Simulation summary

Q: What does LAK give for Ba3SrPb2O8 (Amm2) (remark: doubtful: it includes the strain energy of another functional's geometry)?
A: The E_form is -2.26 eV/atom.

Task: estimate the DFT (r2SCAN) result for CoInRu4 (Pm).
Answer: near-Fermi-level density of states (DOS, window half-width ≈ 0.2 eV) 1.034 states/eV per atom, spin polarization near EF -5.10 % and maximum local spin moment 1.681 μ_B

Q: What does BEEF-vdW give for rutile vanadium dioxide (strained +1.5% in shear between [001] and [100])?
A: The near-Fermi-level density of states (DOS, window half-width ≈ 0.2 eV) is 0.539 states/eV per atom, the spin polarization near EF is 99.51 %, the maximum local spin moment is 1.074 μ_B, the energy difference ΔE with respect to the unstrained lattice is 0.876 meV/atom and the shearing stress is 1.840 GPa.

Task: estimate the PBE0-1/3 result for NaCuSe (P6_3/mmc).
Answer: computed direct gap Eg,dir 2.449 eV

As measured, C4H12Si (Pnma) has a = 13.131, b = 8.198, c = 6.329 Å (single crystal, 100 K, single-crystal X-ray diffraction, on the paper's own axes).
Q: What does HSE06+D3 give for C4H12Si (Pnma)?
A: The a-axis lattice constant is 12.80 Å, the b is 7.990 Å, the length of lattice vector c is 6.190 Å, the mass per unit volume is 0.925 g cm⁻³, the nearest-neighbor distance averaged over all atoms is 1.138 Å and the smallest first-neighbour distance of carbon is 1.092 Å.

Q: What does rMS-RPBEl give for Zr4SiN5 (R-3m) (remark: doubtful)?
A: The near-Fermi-level density of states (DOS, window half-width ≈ 0.2 eV) is 0.360 states/eV per atom.

Q: What does DFT (r2SCAN) give for η-manganese(II) nitride (I4/mmm) (spin polarization neglected)?
A: The near-Fermi-level density of states (DOS, window half-width ≈ 0.4 eV) is 1.615 states/eV per atom and the total energy relative to the ferromagnetically initialized calculation is 1012 meV per Mn atom.

Task: estimate the DFT-PBEsol result for CuCrTe2 (R-3m) (at 4 GPa).
Answer: a-axis lattice constant 3.712 Å, length of lattice vector c 23.39 Å, mass per unit volume 6.617 g cm⁻³, nearest-neighbor distance averaged over all atoms 2.451 Å, smallest first-neighbour distance of copper 2.396 Å and largest Cu–ligand distance in the first coordination shell 2.396 Å